Computed values

Calculations on Nb3N2 (#167) with r2SCAN meta-GGA yield a color coordinate L* of 77, an a* (CIELAB colour) of 2, a b* (CIELAB color) of 2 and a C* of 3.
Calculations on Mg6Sn5Bi (#71) with r2SCAN meta-GGA yield an average volume of magnesium atoms by Bader partitioning of 8.1 Å³, an average volume of tin atoms by Bader partitioning of 39.4 Å³ and an average volume of bismuth atoms by Bader partitioning of 42.6 Å³.
With r2SCAN meta-GGA, we obtain for Au2InBi (Pm) a ħω_p (intraband, unscreened) of 7.00 eV, a lowest of the three principal unscreened plasma energies of 6.24 eV, a lowest-energy plasmon of 10.95 eV, a Q_LSP (−ε′/ε″) at 633 nm of 1.1, a fraction of incident sunlight absorbed by an opaque specimen of 22 % and a visible light transmission (VLT) through a 10 nm film of 18 %.
With r2SCAN meta-GGA, we obtain for MgPt6B3 (#8) a plasma frequency of 3.46 eV, a r.m.s. Fermi speed of 5.08 ×10⁵ m/s, a ρ_0λ product of 22.8 ×10⁻¹⁶ Ω m², a minimum plasma frequency of 2.64 eV, a largest principal plasma frequency of 4.60 eV and a product of resistivity and electron mean free path along the most favourable axis of 13.6 ×10⁻¹⁶ Ω m².
With r2SCAN meta-GGA, we obtain for SiO2 (#20) an average volume per atom of 14.9 Å3/atom. In the lab, it shows a volume of 15.08 Å³/atom (diffraction).
With r2SCAN meta-GGA, we obtain for BaNi2Bi2 (C2/m) a color coordinate L* of 68, an a* (CIELAB colour) of 0.00, a b* (CIELAB color) of 0.00 and a C* of 0.00.
Calculations on C4H13Na5O16P2 (#15) with r2SCAN+rVV10 yield a pressure coefficient of the band gap dE_g/dP of -53.6 meV/GPa, a calculated bandgap volume deformation potential α_V of 2.09 eV, a calculated dE_g^dir/d ln V of 1.99 eV and a B of 39.0 GPa.
With r2SCAN meta-GGA, we obtain for Ba2LaRhO6 (#225) an average volume per atom of 15.7 Å3/atom.
With r2SCAN+U+rVV10, we obtain for RbMnBr4 (#15) a net spin moment of 0.67 μB per atom.
Calculations on Zr2RuGa8 (#123) with r2SCAN meta-GGA yield a G of 47.5 GPa, a Young's modulus of 125 GPa, a transverse contraction ratio of 0.32, a calculated density of 7.50 g/cm^3, a B of 112 GPa and an A_U of 0.18.
Calculations on Y4Ag3Al (#25) with r2SCAN meta-GGA yield a density of states at the Fermi level of 0.85 per eV per atom.
With r2SCAN meta-GGA, we obtain for Sr2Ni2As2N (#12) a Sr 4d partial density of states at the Fermi level per eV per Sr atom of 0.19, a Ni 3d partial density of states at the Fermi level per eV per Ni atom of 0.83, an As 4s partial density of states at the Fermi level per eV per As atom of 0.030, an As 4p partial density of states at the Fermi level per eV per As atom of 0.47 and a N 2p partial density of states at the Fermi level per eV per N atom of 0.69.